Simulation summary

At the PBEsol level, orthorhombic Al4Bi2O9 (space group Pbam, orthorhombic) (temperature: 300) shows a phonon thermal conductivity κph in the best heat-conducting direction at 300 K (Boltzmann transport, PBEsol functional) of 6.66 W m-1 K-1, a directionally averaged isotopically pure lattice thermal conductivity κ_lat at 300 K from the Boltzmann transport equation with the PBEsol functional of 5.82 W m-1 K-1, a 4ph share of the total scattering rate of heat-carrying phonons in a PBEsol phonon BTE calculation at 300 K of 10.1 %, a mean free path at which the normalised cumulative κph reaches 0.5 at 300 K in PBEsol BTE calculations of 55.4 nm, a phonon thermal conductivity in the a direction at 300 K from the BTE with PBEsol force constants of 4.54 W m-1 K-1 and a BTE-calculated LTC parallel to the b axis at 300 K using the PBEsol functional of 6.17 W m-1 K-1. At the r2SCAN level, monoclinic IrTe2 (space group C2/m, monoclinic) shows a shear modulus of 53 GPa and an elastic modulus of 134 GPa. According to r2SCAN+rVV10, orthorhombic SnPd2Ba (space group Pnma, orthorhombic) has a net magnetization of 0.00 Bohr magnetons per atom. According to r2SCAN+rVV10, the (001) surface of Mn3Pd7 (space group Cmmm) has a specific surface energy of 2.06 J m⁻². At the r2SCAN+U+rVV10, without spin-orbit coupling, averaged at 300 K, over all directions level, rhombohedral TiZnF6 (space group R-3, rhombohedral) shows an average hole effective mass of 4.09 m₀. At the HSE06+D3 level, orthorhombic Sm2S3 (space group Pnma, orthorhombic) (remark: 4f levels left out) shows a calculated minimum vertical gap between the valence and conduction bands of 1.36 eV. Measurements on it find a band gap of 1.71 eV (orthorhombic). According to r2SCAN+rVV10, triclinic Ti3MgLa2Ca2O12 (space group P-1, triclinic) has a shear modulus of 100 GPa and an elastic modulus of 253 GPa. At the PBEsol level, zircon-type ScPO4 (space group I41/amd) (temperature: 300, grain: 20) shows a phonon thermal conductivity κph in the best heat-conducting direction at 300 K (Boltzmann transport, PBEsol functional) of 21.15 W m-1 K-1, a directionally averaged isotopically pure lattice thermal conductivity κ_lat at 300 K from the Boltzmann transport equation with the PBEsol functional of 15.77 W m-1 K-1, a 4ph share of the total scattering rate of heat-carrying phonons in a PBEsol phonon BTE calculation at 300 K of 7.4 %, a mean free path at which the normalised cumulative κph reaches 0.5 at 300 K in PBEsol BTE calculations of 27.9 nm, a phonon thermal conductivity in the a direction at 300 K from the BTE with PBEsol force constants of 13.04 W m-1 K-1 and a BTE-calculated LTC parallel to the b axis at 300 K using the PBEsol functional of 13.04 W m-1 K-1. According to HSE06, cubic MoNa2O4 (space group Fd-3m, cubic) has an atomic volume of 13.5 Å3/atom. Measurements on it find a volume of 13.50 Å³/atom (298 K, diffraction). According to r2SCAN, the (320) face of orthorhombic AlInN2 (space group Pna21, orthorhombic) has a specific surface energy of 1.93 J m⁻². According to r2SCAN, rhombohedral CrIn3O6 (space group R-3, rhombohedral) has an atomic volume of 12.2 Å3/atom. According to AMSET without the carriers' screening of phonons (r2SCAN's bands fitted to HSE06's, with spin-orbit coupling), Mg4Te3S (space group Pmm2) has a POP share of the total hole scattering rate at 600 K (pure crystal) of 87 %, a thermoelectric power factor (PF) anisotropy ratio, best/worst axis, with hole doping optimized for the best axis (AMSET, T = 600 K) of 20.7, a maximum p-type power factor along the best axis at 600 K from AMSET of 9.0 μW/(cm K²), a p-type conductivity at p = 10¹⁹ cm⁻³ and 600 K (AMSET) of 11 S/cm and an AMSET carrier mobility at a p-type doping level of 10¹⁹ cm⁻³ and T = 600 K of 7 cm²/Vs. According to G0W0 with spin-orbit coupling, tetragonal ZnSr2N2 (space group I4/mmm, tetragonal) has a calculated VBM–CBM gap of 1.95 eV. At the PBEsol level, rock-salt TiN (space group Fm-3m) (compare: elements) shows a DFT energy gap at the PBEsol level of 0.00 eV. Experimentally, it has a band gap of 0 eV (rock-salt (B1), a metal, no gap). At the r2SCAN level, monoclinic AuBiO2 (space group P21/m, monoclinic) (remark: with spin-orbit coupling) shows a signed distance to the hull of all other phases (positive above) of 66 meV atom⁻¹. At the r2SCAN level, hexagonal Co4GdB (space group P6/mmm, hexagonal) shows a net magnetization of 0.42 Bohr magnetons per atom. Measurements on it find a saturation moment per atom of 0.533 μB. At the r2SCAN+rVV10 level, rhombohedral ZnCdTeSe (space group R3m, rhombohedral) shows a heat of formation of -0.64 eV/atom. At the Boltzmann equation in the hybrid HSE06 level, monoclinic SnCdAg2Se3S (space group Pc, monoclinic) (temperature: 300) shows an average κL at 300 K (HSE06, BTE) of 0.85 W m-1 K-1, a κL along the lowest-κ direction at 300 K (HSE06, BTE) of 0.80 W m-1 K-1, a max-to-min anisotropy ratio of the phonon thermal conductivity at 300 K from HSE06 BTE calculations of 1.15, a HSE06 mean relative line width of the phonon modes at 300 K from the Peierls-Boltzmann equation of 6.17 % and a proportion of lattice thermal conductivity due to interband phonon tunnelling at 300 K (Boltzmann transport, HSE06) of 13.30 %. At the Boltzmann equation in r2SCAN level, cubic In2HgO4 (space group Fd-3m, cubic) shows a fraction of the phonon thermal conductivity carried by interband tunneling at 300 K (r2SCAN BTE) of 10.26 %, a max-to-min anisotropy ratio of the phonon thermal conductivity at 300 K from r²SCAN BTE calculations of 1.00, a smallest principal value of the lattice thermal conductivity tensor at 300 K from the Boltzmann transport equation with r²SCAN of 4.29 W m-1 K-1, an average phonon broadening relative to mode frequency at 300 K from the BTE with the r2SCAN functional of 2.31 % and an average κL (r2SCAN, 300 K) of 4.29 W m-1 K-1. At the r2SCANh level, hexagonal In2SrP2 (space group P63/mmc, hexagonal) shows an atomic volume of 26.2 Å3/atom. Experimentally, it has a volume of 25.86 Å³/atom (90 K, diffraction). At the r2SCAN level, the (011) face of monoclinic MgNa2GeO4 (space group Pc, monoclinic) (remark: may be polar) shows a specific surface energy of 0.94 J m⁻². According to r2SCAN+rVV10, ullmannite-type IrBiSe has a B0 of 135 GPa. According to r2SCAN, orthorhombic MnDyGe (space group Pnma, orthorhombic) has a B0 of 83 GPa. At the r2SCAN+rVV10 level, Dy4Ni2Hg5 (space group P2/m) shows a shear modulus of 27 GPa and an elastic modulus of 72 GPa. According to r2SCAN, C54 TiGe2 has a λ⟨ω²⟩ (r2SCAN, with any SOC correction) of 165 meV² and an ωln of 20.4 meV. At the Boltzmann equation in PET-MAD, on a structure that the potential relaxed and DFT didn't level, LaZnAsO (space group P4/nmm) (temperature: 300, grain: 20) shows a direction-averaged lattice thermal conductivity at 300 K from the phonon BTE with a machine-learning interatomic potential of 6.12 W m-1 K-1, a lattice thermal conductivity along the most conductive direction at 300 K from the Boltzmann transport equation with a machine-learned potential of 7.89 W m-1 K-1, a Boltzmann-transport lattice thermal conductivity κl along the poorest-conducting direction at 300 K from a machine-learned force field of 2.59 W m-1 K-1, a MLIP-based Boltzmann-transport lattice thermal conductivity anisotropy (highest/lowest direction) at 300 K of 3.05, an average isotopically pure lattice thermal conductivity at 300 K (BTE, machine-learning potential) of 6.16 W m-1 K-1 and an average fractional linewidth Γ/ω at T = 300 K from the phonon BTE with an ML potential of 2.18 %. According to r2SCAN, X2-Sc2SiO5 (space group C2/c, monoclinic) has a density of 3.51 g/cm3, a signed distance to the hull of all other phases (positive above) of 15 meV atom⁻¹ and a cohesive energy of 6.92 eV/atom. Experiment gives it a density of 3.49 g/cm³. At the PET-OMATPES, in a cluster expansion on structures that the potential relaxed and DFT didn't level, Mn5ZnGa4 (space group P4/mmm) (pair: Ga Zn) (remark: not scaled to DFT) shows a proportion of anti-site defects at 1000 K (MLIP-based CE, DFT-scaled) of 80 % and an ordering energy ΔE_ord (CE of a machine-learned interatomic potential, with scaling to DFT) of -5 meV atom⁻¹. At the Boltzmann equation in r2SCAN level, orthorhombic Tb2Te3 (space group Fddd, orthorhombic) shows a fraction of the phonon thermal conductivity carried by interband tunneling at 300 K (r2SCAN BTE) of 6.98 %, a max-to-min anisotropy ratio of the phonon thermal conductivity at 300 K from r²SCAN BTE calculations of 1.11, a smallest principal value of the lattice thermal conductivity tensor at 300 K from the Boltzmann transport equation with r²SCAN of 2.07 W m-1 K-1, an average phonon broadening relative to mode frequency at 300 K from the BTE with the r2SCAN functional of 1.18 % and an average κL (r2SCAN, 300 K) of 2.15 W m-1 K-1. According to r2SCAN with the gap of HSE06, with independent particles, monoclinic AlYSe3 (space group Pm, monoclinic) has a n_max at 1550 nm of 2.44. According to r2SCAN, the (110) face of orthorhombic Al8SiO14 (space group Pmc21, orthorhombic) has a valence band maximum below the vacuum level of 6.05 eV. At the r2SCAN, quasi-harmonic to first order level, CsCl-type AlY shows an average linear CTE at 300 K (r2SCAN) of 12.66 ppm/K, a linear thermal expansivity α averaged from 300 K to 1000 K using the r2SCAN meta-GGA of 13.6 ppm/K, an average Grüneisen parameter at 300 K (r2SCAN) of 1.46 and a r2SCAN thermal pressure coefficient at 300 K of 2.44 MPa/K.